Calculated properties

formula & symmetry & system & observed & theory & result \\
\hline
Pt2Te3 & R-3m, No. 166 & - & - & r2SCAN+rVV10 & total magnetic moment per atom 0.00 Bohr magnetons per atom \\
HgHCO3 & P-1 & - & - & HSE06+D3 & formation energy from the elements -1.05 eV per atom \\
copper diselenide & Pnnm, No. 58 & - & - & DFT-PBEsol & logarithmic average phonon frequency ω_log 11.7 meV; London penetration depth λ_L in the clean limit 50 nm; coherence length ξ of the defect-free superconductor 714 nm; λ⟨ω²⟩ 101 meV² \\
Li3ClF6 & Cm & - & - & hybrid DFT (HSE06) & calculated minimum vertical gap between the valence and conduction bands 5.86 eV; decomposition energy ΔE_d (compound minus competing phases) 77 meV atom⁻¹ \\
Li3Rh & P-3m1, No. 164 & - & - & r2SCAN+D4 & average volume per atom 13.8 A^3/atom \\
Sn3O4 & P21/c & - & - & DD-RSH-CAM with spin-orbit coupling & calculated excess of the smallest direct bandgap over the fundamental bandgap at the DD-RSH-CAM level 0.28 eV \\
Ag5Sr & P6/mmm, No. 191 & - & - & DFT (r2SCAN) & formation energy from the elements -0.18 eV per atom \\
In3Sc2Y3 & P6_3/mcm, No. 193 & - & - & DFT (r2SCAN) & √⟨v_F²⟩ 1.78 10⁵ m/s \\
Te2IBr & C2/m & - & - & derived from a calculation of effective masses (r2SCAN on HSE06+D3's structure, without spin-orbit coupling) & r2SCAN contrast between electron and hole directions 14.4 \\
Al2SrZn2 & I4/mmm, No. 139 & - & - & linear response in r2SCAN & λ_ep 0.34 \\
Sc2Nb2C3 & R-3m & - & - & r2SCAN+rVV10 & average volume per atom 13.5 A^3/atom \\
Ba2BiO6Ta & C2/m, No. 12 & - & - & DFT (r2SCAN) & high-frequency dielectric constant ε_∞ (r2SCAN) 5.14 \\
LuAgTe2 & P2/m & - & - & r2SCAN+rVV10 & calculated minimum vertical gap between the valence and conduction bands 1.31 eV \\
AsCrK2 & Cmcm, No. 63 & - & - & r2SCAN+rVV10 & largest principal effective mass of holes 4.77 m0; vertical energy spacing from the valence band edge to the next band below 0.00 eV; closest approach in energy of the next band to the lowest conduction band in the vicinity of the CBM 0.00 eV; minimum splitting between the top two valence bands near the VBM 0.00 eV \\
NaIrPbH6 & P4/nmm & - & - & DFT (r2SCAN) & average volume per atom 11.4 A^3/atom \\
Bi2LiPb & P4/mmm, No. 123 & - & - & DFT (r2SCAN) & average volume per atom 28.8 A^3/atom \\
Li2CaGe2 & I4/mmm & - & - & DFT-PBE & average volume per atom 20.3 A^3/atom \\
Cs2AgAlI6 & Fm-3m & - & - & hybrid DFT (HSE06) & calculated bandgap 0.81 eV \\
L10 IrTa & - & - & - & r2SCAN, from the Fermi surface & ⟨ħω_p⟩ 7.65 eV \\
Cs2Ge3O9Ti & R32, No. 155 & - & - & hybrid DFT (HSE06) & calculated minimum vertical gap between the valence and conduction bands 5.22 eV \\
LiN2Nb & Pnma, No. 62 & - & - & DFT (r2SCAN) & calculated minimum vertical gap between the valence and conduction bands 1.65 eV \\
calcium cyanamide & R-3m, No. 166 & window: 120 400 & highest zone-centre phonon = 2031 cm⁻¹ (powder, IR absorption) & DFT-PBEsol & wavenumber of the most intense Raman band in the 120–400 cm⁻¹ region 248 cm-1; Raman efficiency of the most intense line between 120 and 400 cm⁻¹ 579.7 10⁻⁹ per cm and steradian; Raman efficiency summed over all non-longitudinal modes between 120 and 400 cm⁻¹ 579.7 10⁻⁹ per cm and steradian; area fraction of the most intense Raman band in the 120–400 cm⁻¹ range among all bands above 50 cm⁻¹ (excluding longitudinal modes) 77 %; frequency of the highest optical mode at q = 0 neglecting LO–TO splitting 2050 cm-1 \\
CdGaLi & P6/mmm, No. 191 & - & - & DFT (r2SCAN) & crystallographic density D_x 5.51 g/cm^3; cohesive energy (E_coh) 1.98 eV per atom; electronic density of states at the Fermi level N(E_F) 0.285 per eV per atom \\
Fe2Ge2La & I4/mmm, No. 139 & - & - & DFT (LDA) & formation energy from the elements -0.50 eV per atom \\
Ti7InH4 & P4/mmm & - & - & r2SCAN with the coupling to phonons & r2SCAN Sommerfeld coefficient 19.50 mJ/(mol K²) \\
MgHfN2 & I41/amd & - & - & a calculation of effective masses (r2SCAN on HSE06's structure, without spin-orbit coupling) & average effective mass of holes 0.63 m0; m*_DOS,e 0.38 m0; electron effective mass in the lightest direction 0.20 m0; m*_e along the heaviest axis 1.38 m0; energy separation to the next conduction band at the CBM 2.43 eV; hole density-of-states effective mass (r2SCAN) 1.34 m0 \\
Ge3S2Te & Pnma, No. 62 & - & - & DFT (r2SCAN) & high-frequency dielectric constant ε_∞ 10.52; min. optical phonon freq. (Γ point) 16 cm-1; wavenumber of the highest vibrational mode at the Brillouin zone center with TO–LO splitting 318 cm-1 \\
BaGaH5 & R32, No. 155 & - & - & hybrid DFT (HSE06) & calculated minimum vertical gap between the valence and conduction bands 4.03 eV \\
CuLaSe2 & P2_1/c, No. 14 & - & - & r2SCAN, averaged at 300 K & average effective mass of holes 0.49 m0 \\
Pb2ScSbO6 & Fm-3m & - & - & hybrid DFT (HSE06) & average volume per atom 13.2 A^3/atom \\
PdBrF & P2/c & - & - & r2SCAN, of the electrons alone & refractive index anisotropy (Δn) 0.739; index of refraction (n) 2.661 \\
STO & Ima2, No. 46 & temperature: 300, grain: 20 & - & DFT (r2SCAN) & lattice thermal conductivity along the most conductive direction at 300 K (BTE, r2SCAN) 6.17 W m-1 K-1; κ_lat along the lowest-conductivity axis (T = 300 K, BTE, r²SCAN) 5.03 W m-1 K-1; κ_L anisotropy (max/min) at 300 K from the r²SCAN phonon BTE 1.23; isotropic average of the lattice thermal conductivity tensor at 300 K without isotopic disorder (phonon Boltzmann equation, r2SCAN meta-GGA) 5.45 W m-1 K-1; mean ratio of phonon line width to phonon frequency at 300 K (DFT-BTE, r2SCAN) 4.7 %; off-diagonal share of the lattice thermal conductivity at 300 K from r2SCAN Boltzmann transport 20 % \\